Computed values

Bi2Ca4O (Pnma)
functional: DFT (r2SCAN)
volume: 28 Å³/atom

chalcopyrite MgP2Sn(102) surface
functional: DFT (r2SCAN)
surface energy: 0.8 J/m2

Ni8O7 (Fm-3m), vacancy: Ni1
functional: r2SCAN, with the LDA for the positron
positron lifetime in the perfect crystal: 107 ps
share of the positron within 2 Å of the missing Ni1: 85 %

B2Co5FeTa2 (P4/mbm)
functional: DFT (r2SCAN)
largest atomic moment: 3.09 μB
magnetisation: 0.94 T
size of the spin polarisation at Fermi level: 76 %
lead of parallel spins over the best other order: 48 meV per magnetic atom

CoO2 (R-3m)
functional: r2SCAN+U+rVV10
exfoliation energy: 22.5 meV/Å²

Fe2HfTi (P4/mmm)
functional: DFT-PBEsol
volume: 14 Å³/atom

ZrAg2Al5 (P4mm)
functional: DFT (r2SCAN)
volume: 17 Å³/atom

Cd3I5 (P-3m1), neutral Cd monovacancy, μ_Cd at the Cd-rich limit
functional: r2SCAN+rVV10
formation energy: 0.8 eV

MgSiTeO6 (P312)
functional: hybrid DFT (HSE06)
calculated band gap: 5.2 eV

InS (Pnnm)
functional: hybrid DFT (HSE06)
volume: 26 Å³/atom
observed: volume 23.29 Å³/atom (diffraction)

Ge2Y3(10-11) surface (R-3)
functional: DFT-PBEsol
work function: 3.3 eV

InNi2O6Sn (R3)
functional: DFT (r2SCAN)
largest atomic moment: 1.49 μB
magnetisation: 0.00 T
lead of parallel spins over the best other order: -2 meV per magnetic atom

Cl6PbTh (P-31c)
functional: r2SCAN+rVV10
volume: 31 Å³/atom

AsGe4Sb3Zr4 (P4mm)
functional: DFT (r2SCAN)
density: 7.34 g/cm³
energy above competing phases: 42 meV/atom
cohesive energy: 4.73 eV/atom
states at Fermi level: 0.32 per eV per atom

PbO (P-43m)
functional: DFT (r2SCAN)
calculated least direct gap: 1.91 eV
observed: PbO (P4/nmm): smallest direct gap 2.84 eV (300 K, optical absorption)

LuO3Sc (Pnma)
functional: DFT (r2SCAN)
density: 7.48 g/cm³
cohesive energy: 7.19 eV/atom

Al2C3Zr5 (R-3m), dilute Cu solute
functional: DFT (r2SCAN)
heat of solution of Cu: 0.60 eV
heat of solution of Cu at saturation: 1.11 eV
change of volume by one atom of Cu: -1.6 Å³
excess of the heat at saturation over that from the element: 0.51 eV

CuO3Si (Pmma)
functional: r2SCAN+U+rVV10
volume: 11 Å³/atom
observed: CuO3Si (R-3): volume 15.50 Å³/atom (diffraction)

Dy3Se6Y (R3)
functional: hybrid DFT (HSE06)
remark: 4f levels left out
calculated least direct gap: 3.10 eV
calculated band gap with spin-orbit coupling: 2.70 eV

Zr9C8 (P-31m), dilute Cu solute
functional: DFT (r2SCAN)
change of volume by one atom of Cu: 9.1 Å³

GaSbZr4 (P-6m2)
functional: DFT (r2SCAN)
bulk modulus: 115 GPa

HfLa2N3 (P4/nmm)
functional: DFT (r2SCAN)
shear modulus: 52 GPa
Young's modulus: 138 GPa

N7Si4Ta (P6_3mc)
functional: hybrid DFT (HSE06)
calculated band gap: 3.0 eV

BiNdSb4Sc4 (I4/m)
functional: DFT (r2SCAN)
bulk modulus: 66 GPa